DFT results

S2Sc2Te in Immm, biaxially strained by +3% in the (100) plane by HSE06 -> calculated direct band gap 2.156 eV
CoNNi2Pd in P4/mmm by HSE06 -> electronic density of states near the Fermi level (within about 0.2 eV) 0.107 states/eV per atom, spin polarization near E_F -44.45 %, maximum local spin moment 2.435 μB
Au9Hf2Ti in P-3m1 by optB88-vdW (remark: doubtful: it includes the strain energy of another functional's geometry) -> energy of mixing ΔE_mix (reference states: TiAu3 and HfAu3, both in space group Pm-3m) -4.099 meV atom⁻¹
CsBa2O6At in R-3 by HISS (remark: without LO-TO splitting) -> maximum zone-center phonon frequency (no LO-TO splitting) 698 cm⁻¹
HfO3Zn in R3c, ε_[1-100] = +1.5%, uniaxial by HSE06 -> calculated direct band gap 5.304 eV
Ag6IrSc in Fm-3m, with the lattice vectors of ScIrRh6 by PBEsol+SOC -> calculated E_g 0.0 eV
CsS3Si in P-1, ε_[100] = -0.75%, uniaxial by optB88-vdW -> mean atomic volume 28 A^3/atom
Ca2CuIn4Ni in Amm2 by MACE-MPA-0 (machine-learned potential) -> isotropic shear modulus μ (Hill approximation) 28.05 GPa, Hill-averaged Young's modulus 70.69 GPa, Hill-averaged Poisson ratio 0.260, v_L (polycrystal) 3.743 km/s, transverse sound velocity v_t of the polycrystalline aggregate 2.131 km/s, Debye characteristic temperature from elastic data 250.8 K
AuPdZn in I4mm by optB88-vdW -> mean atomic volume 16 A^3/atom
RbS2Y in P63/mmc, +2.25% equibiaxial strain in (10-10), other strain components zero by PBEsol (remark: without LO-TO splitting) -> maximum zone-center phonon frequency (no LO-TO splitting) 296 cm⁻¹
Fe2GeSiY in I4mm by HSE12s (remark: doubtful: the cell isn't fully relaxed) -> mean atomic volume 18 A^3/atom
δ-NW in P-6m2 by PBEsol -> B_0 407 GPa; vs experiment: bulk modulus = 342 GPa (powder, hydrostatic volume compression)